First-principles data

At the PBEsol-1/2 level, trigonal PtSe₂ (platinum(IV) selenide) (P3̄m1) (on the r2SCAN+rVV10 structure) shows a computed least direct gap of 0.80 eV.
At the OFR2 level, cubic HgTe (mercury(II) telluride) (F4̄3m) shows a TO phonon at Γ of 106 cm⁻¹. In experiments on it, the zone-centre TO phonon is 116 cm⁻¹.
At the MS2 level, delafossite copper indium oxide shows a formation energy of -1.10 eV per atom.
According to DFT (PBE), tetragonal FeGa₃ (iron trigallide) (P4₂/mnm) has a computed band gap of 0.45 eV.
At the r2SCAN meta-GGA level, cubic sodium monosulfide shows an isotropic shear modulus of 20.8 GPa, an isotropic Young's modulus of 51.0 GPa, an isotropic Poisson's ratio of 0.225, an elastic constant C11 of 58.3 GPa, an elastic constant C12 of 17.1 GPa and an elastic constant C13 of 17.1 GPa. In the lab, it shows a C11 of 81.4 GPa (antifluorite) and a C12 of 33.4 GPa (antifluorite).
According to LAK, benitoite-type BaTiSi₃O₉ has a bulk modulus of 123 GPa. In experiments on it, the bulk modulus is 117.9 GPa (benitoite, low-pressure hexagonal, single crystal, single-crystal X-ray diffraction compression).
According to r2SCAN meta-GGA, Pb4FeSb6S14 (P21/c) has a computed least direct gap of 0.90 eV.
According to optB86b-vdW, corundum-type dirhodium trioxide has a volume of 10.6 Å³ per atom.
According to PBE+D3, cubic Ca₃Al₂Si₃O₁₂ (Ia3̄d) has a formation energy of -3.12 eV per atom. Measurements on Ca3Al2Si3O12 (Ia-3d) find a formation enthalpy of -3.4409 eV/atom (grossular, 298.15 K).
According to DFT (PBE), hexagonal Fe₂BP₃O₁₂ (P6₃/m) has a computed least direct gap of 1.37 eV.
At the HSE06 hybrid DFT level, sanmartinite (zinc tungsten oxide) shows a lattice constant b of 5.743 Å, a lattice constant c of 4.909 Å and a cell angle β of 90.78 degrees. When it is measured, a = 4.699, b = 5.729, c = 4.937 Å (single crystal, 293 K, single-crystal X-ray diffraction, on the paper's own axes).
According to vdW-DF-cx, tetragonal moly disilicide has an isotropic shear modulus of 186 GPa, an isotropic Young's modulus of 433 GPa, an isotropic Poisson's ratio of 0.163, an elastic constant C11 of 406 GPa, an elastic constant C12 of 119 GPa and an elastic constant C13 of 92.3 GPa. In experiments on it, the shear modulus is 191 GPa, the Young's modulus is 406.9 GPa (ceramic, sintered, about 5% porosity), the Poisson's ratio is 0.17 (298 K, approximate value), the C11 is 417 GPa, the C12 is 104.2 GPa and the C13 is 83.8 GPa.
At the PBE+D3 level, rocksalt thulium monoarsenide shows a lattice constant a of 5.669 Å. Measurements on TmAs (Fm-3m) find a = 5.711 Å (NaCl type).
According to r²SCAN+U, rocksalt samarium(II) telluride (Fm3̄m) (4f electrons in the valence) has an elastic constant C33 of 89.7 GPa, an elastic constant C44 of 16.7 GPa and an elastic constant C66 of 16.7 GPa.
According to DFT-LDA, cubic Mn₅Si₃O₁₂ (Ia3̄d) has an isotropic shear modulus of 49.8 GPa, an isotropic Young's modulus of 135 GPa and an isotropic Poisson's ratio of 0.355.
At the r²SCAN+U level, BaSm2CuO5 (Pnma) shows a volume of 14.4 Å³ per atom. As measured, it has a volume of 14.42 Å³/atom (diffraction).